Calculated properties

Compound & Space group & Case & Method & Remark & Top optical phonon [cm⁻¹] & experiment \\
\hline
V₄GaGeC₂ & P6̄m2 & - & PBEsol & without LO-TO splitting & 711 & - \\
MgCuZn₂Se₄ & I4̄2m & - & PBEsol & without LO-TO splitting & 278 & - \\
ordered WIn₀.₅Ga₀.₅O₄ & Imm2 & - & PBEsol & without LO-TO splitting & 761 & - \\
ordered In₀.₅Al₀.₅P₀.₂₅Sb₀.₂₅As₀.₅ & Pm & - & PET-OMat-S (machine-learned potential) & without LO-TO splitting & 368 & - \\
CaScAg₂Pb₂ & P3̄m1 & - & HSE06 & without LO-TO splitting & 201 & - \\
LiCdPTe₄ & I4̄ & uniaxial [110] strain of -2.4% & HSE12 & without LO-TO splitting & 383 & - \\
Ni₅Al₃ & Cmmm & - & PBEsol & without LO-TO splitting & 404 & - \\
Nb3Ni & Pm-3n & - & PBEsol & without LO-TO splitting & 276 & - \\
ordered PbSi₀.₅Ge₁.₅ & Cm & at a pressure of 6 GPa & r2SCAN & without LO-TO splitting & 414 & - \\
TaSi2 & Fddd & +6.75% shear strain between [100] and [001] & r2SCAN & without LO-TO splitting & 458 & - \\
NiCuIn & F4̄3m & - & PBEsol & without LO-TO splitting & 226 & - \\
TiSi4C5 & I-4m2 & - & PBEsol & without LO-TO splitting & 879 & - \\
BaPtZn & P6₃/mmc & uniaxial [112̄0] strain of +2% & r2SCAN & without LO-TO splitting & 169 & - \\
γ-Si3N4 & Fd-3m & +1.6% uniaxial strain along [001] & r2SCAN & without LO-TO splitting & 972 & unstrained Si3N4 (beta, P63/m): highest zone-centre phonon = 1045 cm⁻¹ (ceramic, 300 K, micro-Raman) \\
LaPd2Si & R-3m & on the lattice of LaPd2Ga & PET-OMAD-S (machine-learned potential) & without LO-TO splitting & 238 & - \\
CaLa₂GeN & P4/mmm & - & PET-MAD-S 1.6 (machine-learned potential) & without LO-TO splitting & 355 & - \\
ordered Ga₀.₈Al₀.₂As & I4̄ & - & HSE06 & without LO-TO splitting & 353 & - \\
ordered CdS₀.₂₅Se₀.₅Te₀.₂₅ & R3m & - & PET-OMAD-S (machine-learned potential) & without LO-TO splitting & 208 & - \\
Co3Al2Ge2 & Immm & +1% biaxial strain in the (100) plane, other dimensions held & r2SCAN & without LO-TO splitting & 372 & - \\
K₂AgIrCl₆ & P3̄m1 & uniaxial [11̄00] strain of +1% & HSE06 & without LO-TO splitting & 322 & - \\
BaZnOSe & P3m1 & in the unit cell of BaZnOTe & r2SCAN & without LO-TO splitting & 505 & - \\
Ga₆AsSb₅ & Pmm2 & - & PBEsol & without LO-TO splitting & 242 & - \\
BaAg₂P₄ & Fddd & - & HSE06 & without LO-TO splitting & 461 & - \\
MgPd₅ & Cmmm & - & EAM (force field) & without LO-TO splitting & 345 & - \\
Sn4SiGe5 & R3m & - & PET-OMAD-S (machine-learned potential) & without LO-TO splitting & 359 & - \\
InCu₂Sn₄ & R3̄m & +2% (112̄0) biaxial strain, out-of-plane dimension fixed & PET-OMAD-S (machine-learned potential) & without LO-TO splitting & 142 & - \\
V₃Se & Pm3̄n & - & PBEsol & without LO-TO splitting & 324 & - \\
rock-salt ScN & Fm3̄m & uniaxial [111] strain of +1.5% & PBEsol & without LO-TO splitting & 300 & ScN (Fm-3m): highest zone-centre phonon = 340.7 cm⁻¹ (film, spectroscopic ellipsometry) \\
InB₃N₂Sb₂ & P4̄m2 & - & HSE06 & without LO-TO splitting & 734 & - \\
KN₃ & P4/mmm & - & PET-MAD-S 1.6 (machine-learned potential) & without LO-TO splitting & 2173 & KN3 (I4/mcm): highest zone-centre phonon = 2002 cm⁻¹ (infrared) \\
Ga3Al2P4N & R3m & - & r2SCAN & without LO-TO splitting & 601 & - \\
ZrTeS₄ & P2/m & +3.6% shear deformation between [100] and [010] & HSE06+D3 & without LO-TO splitting & 328 & - \\